crystal  symmetry  case  theory  result  experiment
rock-salt NaF  Fm-3m  Cd substituting for Na, 1 in 16  DFT (PBE)  lattice parameter a 4.750 Å; average nearest-neighbor distance at the 6-coordinate dopant site 2.491 Å; change in average atomic volume 3.584 %  -
InGaAlN3  Cm, monoclinic  -  DFT (PBE)  lattice parameter a 12.23 Å; b 3.293 Å; c-axis length 7.855 Å  -
Pt5InP  P4/mmm, tetragonal  -  DFT (PBE)  lattice parameter a 3.995 Å; c-axis length 7.077 Å  a = 3.93, c = 6.95 Å (tetragonal)
D022 titanium trialuminide  -  Hg(Al) defect (site 2 of 2), substitution level 1/27  DFT (PBEsol)  lattice parameter a 3.831 Å; c-axis length 8.583 Å; average nearest-neighbor distance at the 12-coordinate dopant site 2.848 Å; change in average atomic volume 0.894 %  -
Ga3AlN3P  Cm, monoclinic  -  r2SCAN meta-GGA  lattice parameter a 12.34 Å; b 3.333 Å; c-axis length 5.764 Å; ∠(a, c) of the conventional cell 117.7 °  -
YNbO4 (yttrium niobate)  P2/c, monoclinic  -  DFT (PBEsol)  lattice parameter a 5.090 Å; b 5.396 Å; c-axis length 5.283 Å; ∠(a, c) of the conventional cell 96.10 °  -
InSn  C2/m, monoclinic  -  DFT (PBEsol)  lattice parameter a 5.786 Å; b 3.313 Å; c-axis length 5.762 Å; mass per unit volume 7.501 g/cm^3; mean nearest-neighbour (NN) spacing 3.287 Å; ∠(a, c) of the conventional cell 110.6 °  -
marcasite lithium superoxide  Pnnm, orthorhombic  -  DFT (PBE)  lattice parameter a 4.111 Å; b 4.916 Å; c-axis length 2.644 Å; mass per unit volume 2.420 g/cm^3; mean nearest-neighbour (NN) spacing 1.585 Å; closest atom–atom distance 1.342 Å  a = 3.992, b = 4.877, c = 2.961 Å (diffraction, on the paper's own axes)
ordered Mg0.375Zn0.625O  Pm, monoclinic  Ga(Zn) defect (site 5 of 5), Ga doping level: 20%  DFT-LDA  lattice parameter a 5.575 Å; b 3.239 Å; c-axis length 10.30 Å; average nearest-neighbor distance at the 4-coordinate dopant site 1.904 Å; change in average atomic volume 1.955 %  -
SnO (tin monoxide)  Pmn21, orthorhombic  Cl(O) defect, substitution level 1/16  PBE+D3(BJ)  lattice parameter a 3.379 Å; b 5.789 Å; c-axis length 3.964 Å; average nearest-neighbor distance at the 3-coordinate dopant site 2.809 Å; change in average atomic volume 3.568 %  -
CoZrP2  P4/nmm, tetragonal  Hf(Zr) defect, Hf doping level: 25%  DFT (PBE)  lattice parameter a 3.597 Å; c-axis length 8.873 Å; average nearest-neighbor distance at the 12-coordinate dopant site 2.811 Å; change in average atomic volume -0.405 %  -
AlB4Sb5  Cm, monoclinic  P(Sb) defect (site 2 of 5), substitution level 1/15  DFT (PBE)  lattice parameter a 6.546 Å; b 3.778 Å; c-axis length 16.17 Å; average nearest-neighbor distance at the 4-coordinate dopant site 2.045 Å; change in average atomic volume -3.122 %  -
Hf3InN4  Pm-3m, cubic  C(N) defect (next to 6 Hf), substitution level 1/16  DFT (PBE)  lattice parameter a 4.614 Å; average nearest-neighbor distance at the 6-coordinate dopant site 2.272 Å; change in average atomic volume 0.472 %  -
rock-salt titanium nitride  Fm-3m, cubic  C(N) defect, substitution level 1/16  DFT (PBEsol)  lattice parameter a 4.211 Å; average nearest-neighbor distance at the 6-coordinate dopant site 2.091 Å; change in average atomic volume 0.367 %  -
YGaAl2N4  P-42m, tetragonal  Pb(Al) defect, substitution level 1/8  DFT (PBEsol)  lattice parameter a 4.663 Å; c-axis length 4.726 Å; average nearest-neighbor distance at the 4-coordinate dopant site 2.340 Å; change in average atomic volume 3.776 %  -
Fe3InC  Pm-3m  Al substituting for In, 25% Al  DFT (PBEsol)  lattice parameter a 3.789 Å; average nearest-neighbor distance at the 12-coordinate dopant site 2.623 Å; change in average atomic volume -1.978 %  -
LaAgPbSb  P4/nmm, tetragonal  -  DFT (PBE)  lattice parameter a 4.667 Å; c-axis length 10.12 Å  -
WZ gallium arsenide  -  -  DFT (PBE)  lattice parameter a 4.066 Å; c-axis length 6.698 Å  a = 3.989, c = 6.564 Å (powder)
ScBS3  I-4m2, tetragonal  Be(B) defect, substitution level 1/5  DFT (PBEsol)  lattice parameter a 3.424 Å; c-axis length 14.71 Å; average nearest-neighbor distance at the 4-coordinate dopant site 2.203 Å; change in average atomic volume 1.777 %  -
Sn2Si3C4Ge  Cm, monoclinic  -  DFT (PBE)  lattice parameter a 11.38 Å; b 3.386 Å; c-axis length 8.609 Å  -
Zn3SSeTe  P3m1, trigonal  -  DFT (PBE)  lattice parameter a 4.097 Å; c-axis length 10.04 Å  -
ZnSb2O4 (zinc antimonite)  P42/mbc, tetragonal  Cd(Zn) defect, substitution level 1/4  DFT (PBE)  lattice parameter a 8.809 Å; c-axis length 6.144 Å; average nearest-neighbor distance at the 6-coordinate dopant site 2.298 Å; change in average atomic volume 3.807 %  -
K4HgPAs  R3m, rhombohedral  Si(As) defect, substitution level 1/4  DFT (PBEsol)  lattice parameter a 5.651 Å; c-axis length 27.35 Å; average distance from the dopant site to its nearest neighbor 2.436 Å; change in average atomic volume 0.640 %  -
Ti2CrN3  P-3m1  Nb substituting for Cr, 1 in 4  DFT (PBEsol)  lattice parameter a 2.970 Å; c-axis length 7.230 Å; average nearest-neighbor distance at the 6-coordinate dopant site 2.120 Å; change in average atomic volume 2.425 %  -
Li4PbSe2I2  P4/mmm  -  DFT (PBEsol)  lattice parameter a 4.653 Å; c-axis length 11.30 Å  -
CSi7  R3, rhombohedral  -  DFT (PBEsol)  lattice parameter a 8.749 Å; c-axis length 5.631 Å  -
ordered Hf0.5Zr0.5S2  P-3m1, trigonal  Sb(S) defect (next to 3 Hf), substitution level 1/16  r²SCAN+D3(BJ)  lattice parameter a 3.643 Å; c-axis length 11.98 Å; average nearest-neighbor distance at the 3-coordinate dopant site 2.934 Å; change in average atomic volume 2.215 %  -
Mg2SiO4  P-3m1  -  DFT (PBEsol)  lattice parameter a 5.950 Å; c-axis length 4.793 Å  -
AlBN2  P3m1  Si substituting for B (site 1 of 4), 8.33% Si  r2SCAN meta-GGA  lattice parameter a 2.865 Å; c-axis length 18.71 Å; average nearest-neighbor distance at the 4-coordinate dopant site 1.829 Å; change in average atomic volume 1.885 %  -
WMoO6  P4mm  Cr substituting for Mo, 1 in 4  r2SCAN meta-GGA  lattice parameter a 5.250 Å; c-axis length 4.031 Å; average nearest-neighbor distance at the 5-coordinate dopant site 1.768 Å; change in average atomic volume -1.278 %  -
K3B2Nb3O12  P31m, trigonal  Cs(K) defect, substitution level 1/6  r2SCAN meta-GGA  lattice parameter a 8.826 Å; c-axis length 3.976 Å; average nearest-neighbor distance at the 17-coordinate dopant site 3.141 Å; change in average atomic volume 1.002 %  -
Heusler FeCo2In  Fm-3m  -  DFT (PBEsol)  lattice parameter a 5.883 Å; mass per unit volume 9.414 g/cm^3; mean nearest-neighbour (NN) spacing 2.547 Å; closest atom–atom distance 2.547 Å  a = 5.716 Å (diffraction)